Crystal & Symmetry & System & experimental value & Functional & Remark & Result \\
\hline
CuLi2Mg2 & R-3m & (01-12) facet & - & RPBE & - & adsorption energy of atomic hydrogen at the GGA-RPBE level -0.31 eV \\
GaIn3Te4 & I-42m & - & - & DFT-r2SCAN & - & total magnetic moment per atom 0.00 Bohr magnetons per atom \\
BaO2·8H2O & C2/c & - & - & DFT-r2SCAN & - & shear modulus of elasticity 13 GPa; Young modulus 34 GPa \\
BrHg27S26 & F-43m & - & - & DFT-HSE06 & - & volume per atom 26.4 Å³/atom \\
Ba4O16Sn11Sr & Pm & (001) facet & - & DFT-r2SCAN & - & γ_surf 0.39 J m-2 \\
skutterudite RuSb3 & - & - & - & DFT-r2SCAN & - & volume per atom 25.4 Å³/atom \\
RhTi5 & P4/mmm & - & - & DFT-r2SCAN & - & shear modulus of elasticity 57 GPa; Young modulus 149 GPa \\
Ca2Bi2O5 & P21/m & - & - & HSEsol & - & volume per atom 16.6 Å³/atom \\
B4HfNb & Immm & - & - & DFT-r2SCAN & - & total magnetic moment per atom 0.00 Bohr magnetons per atom \\
AcSnO & P4/nmm & (101) surface & - & DFT-r2SCAN & - & γ_surf 0.60 J m-2 \\
Hg2Mg3Se5 & I-4m2 & - & - & DFT-HSE06 & - & calculated bandgap 1.41 eV \\
AlGeMo & F222 & (011) facet & - & DFT-r2SCAN & - & γ_surf 1.94 J m-2 \\
In2Se2Te & I41md & (101) facet & - & r2SCAN+rVV10 & - & γ_surf 0.52 J m-2 \\
LaP2Pt2Sr & P-6m2 & - & - & DFT-r2SCAN & - & calculated bandgap 0.00 eV \\
BiZr3 & I-4 & - & - & DFT-r2SCAN & - & shear modulus of elasticity 44 GPa; Young modulus 115 GPa \\
B36HfSc17 & R-3m & - & - & DFT-r2SCAN & - & density 4.08 g cm⁻³; decomposition energy (negative if stable) 1 meV atom⁻¹; E_coh per atom 6.43 eV atom⁻¹; DOS at EF 0.30 per eV per atom \\
NiIr2 & I4/mmm & - & - & DFT-r2SCAN & - & volume per atom 13.1 Å³/atom \\
Lu2MgS4 & Fd-3m & - & - & r2SCAN+rVV10 & - & E_f -2.16 eV atom⁻¹ \\
AlBr3La3 & Pm-3m & - & - & r2SCAN+rVV10 & - & shear modulus of elasticity 26 GPa; Young modulus 65 GPa \\
As4Cu12S13 & I-43m & - & density = 4.642 g/cm³ (tetrahedrite, 298 K, X-ray diffraction) & DFT-r2SCAN & - & density 4.70 g cm⁻³; decomposition energy (negative if stable) 15 meV atom⁻¹; E_coh per atom 3.62 eV atom⁻¹; DOS at EF 0.60 per eV per atom \\
LaOSb & P21/m & - & - & DFT-r2SCAN & - & total magnetic moment per atom 0.00 Bohr magnetons per atom \\
AgCu3Ga4Te8 & P1 & - & - & derived from a search for surface states (r2SCAN+rVV10) & may differ on a face or cut of like energy & bulk bandgap retention at the surface with a semilocal functional 100 % \\
CuNa2O2 & Immm & - & - & DFT-r2SCAN & - & compression modulus 74 GPa \\
Pd7Se2 & P21/c & - & volume = 15.45 Å³/atom (diffraction) & DFT-r2SCAN & - & volume per atom 15.8 Å³/atom \\
Zr2PI2 & P-3m1 & - & - & r2SCAN+D4 & - & compression modulus 35 GPa \\
Co13Ni16 & I-43m & - & - & DFT-r2SCAN & - & E_f 0.06 eV atom⁻¹ \\
cubic KO3Ta & - & neutral Ta vacancy, tantalum-rich environment & - & DFT-r2SCAN & - & formation energy 16.36 eV \\
O2Pb & Pnma & (001) facet & - & DFT-r2SCAN & - & γ_surf 0.59 J m-2 \\
ZrAgIn & P-6m2 & - & - & DFT-r2SCAN & - & total magnetic moment per atom 0.00 Bohr magnetons per atom \\
distorted 1T-NbTe2 & - & - & - & vdW-DF3-opt2 & - & E_f -0.46 eV atom⁻¹ \\
Ir2La5 & C2/c & - & - & DFT-r2SCAN & - & calculated bandgap 0.00 eV \\
I8In2Si & C2/m & - & - & DFT-HSE06 & - & calculated bandgap 1.88 eV \\